Computed values

At the HSEsol level, Na2TaVO6 [Fm-3m] (external pressure of 12 GPa) shows a calculated band gap of 1.87 eV.
According to GW (G0W0@PBE), Sn3GeSe4 [Pm] ((001) in-plane biaxial strain of +1%) has a calculated band gap of 0.94 eV.
At the PBE+D3(BJ) level, InGaTe2 [P-6m2] (remark: doubtful: the gap is so narrow that the bands may be crossed or inverted) shows a calculated band gap of 0.14 eV.
At the LDA level, Ru3Cu3Al2 [R-3m] shows a calculated band gap of 0.00 eV.
At the PBE0 level, Zr3TiO8 [P-43m] shows a calculated band gap of 5.93 eV.
When unstrained Ta2O5 (phase not stated) is measured, the band gap is 4.0 eV. At the GW (G0W0@PBE) level, Ta2O5 [Cmmm] ((100) in-plane biaxial strain of +1%) shows a calculated band gap of 3.38 eV.
In experiments on unstrained FeP2 (Pnnm), the band gap is 0.37 eV. According to HSE, marcasite-type FeP2 ((001) in-plane biaxial strain of +4.5%) has a calculated band gap of 1.76 eV.
According to LAK, GaAlNP [Pmm2] (+1.5% uniaxial strain along [100]) has a calculated band gap of 0.41 eV.
According to GGA-PBE, Cs3Ta2NbO9 [P-3m1] has a calculated band gap of 1.66 eV.
Experimentally, AuZn (Pm-3m) has a band gap of 0 eV (CsCl type, a metal, no gap). According to revPBE, B2 AuZn has a calculated band gap of 0.00 eV.
At the HSE06@PBE level, NaMgHBr2 [Pmmm] (external pressure of 2 GPa) shows a calculated band gap of 4.94 eV.
According to LDA, In5Ga3Se5S3 [Pm] has a calculated band gap of 0.46 eV.
At the GGA-PBE level, a two-dimensional structure of SnW2S3Se3 shows a calculated band gap of 0.00 eV.
At the RPBE level, Ni4TiSiO8 [F-43m] (on the lattice of Ni4TiGeO8) shows a calculated band gap of 1.04 eV.
In experiments on SrHfO3 (Pm-3m), the band gap is 6.1 eV (cubic perovskite). At the GW (G0W0@PBE) level, cubic SrHfO3 [Pm-3m] shows a calculated band gap of 5.51 eV.
According to PBE0@PBE, SnGeO4 [Pnc2] has a calculated band gap of 3.91 eV.
According to AM05, CsLiSO4 [P63] has a calculated band gap of 5.49 eV.
At the rev-vdW-DF2 level, Ga2SeS [P-3m1] (P-3m1 configuration, 17% heteroatomic pairs) shows a calculated band gap of 0.83 eV.
According to HSE06@PBE, Ta3NbO10 [Pm] has a calculated band gap of 3.64 eV.
According to GW (G0W0@PBE), Y2SeTe2 [P-6m2] (on the lattice of Y2STe2) has a calculated band gap of 1.44 eV.
Experiment gives unstrained LuH2 (cubic fluorite, Fm-3m) a band gap of 0 eV (metallic, no gap). At the r²SCAN+D3(BJ) level, fluorite-type LuH2 [Fm-3m] ((110) biaxial strain, ε∥ = +1.5%, ε⊥ = 0) shows a calculated band gap of 0.00 eV.
According to HSE06@PBE, In4TeSeS2 [P3m1] (+1% biaxial strain in the (0001) plane) has a calculated band gap of 0.67 eV.
At the GGA-PBE level, marcasite FeS2 [Pnnm] ((001) biaxial strain, ε∥ = +2%, ε⊥ = 0) shows a calculated band gap of 0.71 eV.
According to GGA-PBEsol, In3GaSb2Bi2 [Cm] has a calculated band gap of 0.00 eV.